Computed values

When YHfNO2 in I2_12_12_1 (at a pressure of 5 GPa) is calculated with HSE, the mean atomic volume is 12.6 Å³ per atom.

We ran PET-MAD-S 1.6 (machine-learned potential) on Zr2Ti2Ru3N7 in R3m and found that its mean atomic volume is 10.3 Å³ per atom.

When Mn5Ni in Amm2 is calculated with MEAM (force field), the mean atomic volume is 12.2 Å³ per atom.

We ran r2SCAN+D3(BJ) on lanthanum tribromide (LaBr3) in Cmcm and found that its mean atomic volume is 30.9 Å³ per atom. Experimentally, LaBr3 (P63/m) has a volume of 30.98 Å³/atom (diffraction).